DFT results

formula; space group; case; method; remark; theoretical smallest direct gap [eV]; experiment
InO4V; Cmmm; -; HSEsol; -; 1.990; -
GeSi2; C2/m; -; PBE0; -; 2.409; -
ordered Mg0.5Zn0.5O; P3m1; -; DFT-LDA; -; 1.787; Mg0.5Zn0.5O (alloy, P63mc): band gap 4.5 eV (film)
Al6AsP5; P3m1; external pressure of 3 GPa; PBEsol+D3; -; 2.069; -
O3PbZr; P4mm; -; GGA-PBEsol; -; 2.589; -
Ge2N8SiSn3; Pm; -1.5% strain applied along the [100] axis; GGA-PBE; -; 0.863; -
GaInO4Zn; R3m; -; GGA-PBE; -; 1.151; GaInO4Zn (R-3m): band gap 3.5 eV (single crystal)
F3I; Cmc2_1; -; r2SCAN+rVV10; doubtful; 1.895; -
cubic diamond (C); -; -1.5% (111) biaxial strain; PBE+D4; -; 5.433; unstrained C (Fd-3m): smallest direct gap 7.3 eV (ultraviolet reflectance with Kramers-Kronig analysis)
ordered Hf0.5Zr0.5O2; Pc; +1% (010) biaxial strain; vdW-DF2; -; 3.774; -
ordered Hf0.75Zr0.25S2; C2/m; +2% strain applied along the [001] axis; HSE06@PBE; -; 1.789; -
WMo2S6; -; sheet, +3.6% biaxial strain in its plane; GGA-PBE; -; 0.869; -